When GaMo4S8(001) surface (F-43m) (4.9 Å slab) is calculated with PBE, the largest spin moment on one atom is 0.145 μB.
When the (10-10) surface of wurtzite HgTe (P63mc) (4.0 Å film) is calculated with HSE06, the electron affinity is 3.79 eV. When HgTe (F-43m) is measured, the electron affinity is 5.5 eV.
When O8Si2TiZr (P-4m2) is calculated with PBEsol, the formation energy is -3.01 eV/atom.
When AlGaN2(100) surface (Pmn2_1) (7.9 Å slab) is calculated with HSE06@PBE, the theoretical band gap is 3.37 eV.
When Bi2MnTe4 (R-3m) is calculated with optB88-vdW, the largest spin moment on one atom is 4.357 μB. Experimentally, Bi2MnTe4 (R-3m) has an ordered moment of 4.04 μB (for Mn, 10 K, neutron powder diffraction).
When TaNbSb2 (Imm2) is calculated with PET-OMAD-S (machine-learned potential), the formation energy is -0.13 eV/atom.
We ran PBEsol on Co2CuNaO4 (P-1) (remark: doubtful: it relaxed to a cell whose proportions differ from the given one's by over 8%) and found that its electron effective mass is 0.85 m_e.
We ran PBEsol on Mg2O8Pt3 (R-3m) (remark: without LO-TO splitting) and found that its highest zone-center phonon is 616 cm-1.
When CClNPbS (P2_1/m) is calculated with rev-vdW-DF2, the volume is 20.7 Å³/atom. As measured, CClNPbS (Pnma) has a volume of 20.74 Å³/atom (293 K, diffraction).
When the (010) surface of Ge2Sb2Te5 (Cm) (12.2 Å film) is calculated with PBE, the theoretical band gap is 0.54 eV. Measurements on bulk Ge2Sb2Te5 (amorphous) find an optical gap of 0.7 eV (approximate).
When GeNiPdSi(100) surface (Pmn2_1) (5.2 Å slab) is calculated with PBE, the surface energy is 1.25 J/m2.
When a neutral Al-on-In antisite defect (site 2 of 3) in AlIn3N4 (Pm) (calculated in a cell of 32 atoms) is calculated with r2SCAN, the mean outward shift of the defect site's first shell of neighbours is -0.219 Å and the largest shift of a host atom is 0.233 Å.
We ran PBEsol on Cs2LiSbCl6 (P4/mmm) and found that its volume is 28.5 Å³/atom.
We ran PBE on a neutral Sn-on-Si antisite defect (site 2 of 2) in Ge3N8Si2Sn (Pm) (28-atom supercell, elemental reference states) and found that its formation energy is 4.22 eV.
When La2OSSe (Pmn2_1) is calculated with PBEsol, the formation energy is -2.67 eV/atom.
We ran r2SCAN on a substitutional Al impurity at the Sn site (site 2 of 6) in C5GeSn6 (P3m1) (substitution level 1/18) and found that its lattice constant a is 3.634 Å, its lattice constant c is 18.34 Å, its mean distance from the doped site to its nearest neighbour is 1.941 Å and its change in volume per atom is -1.739 %.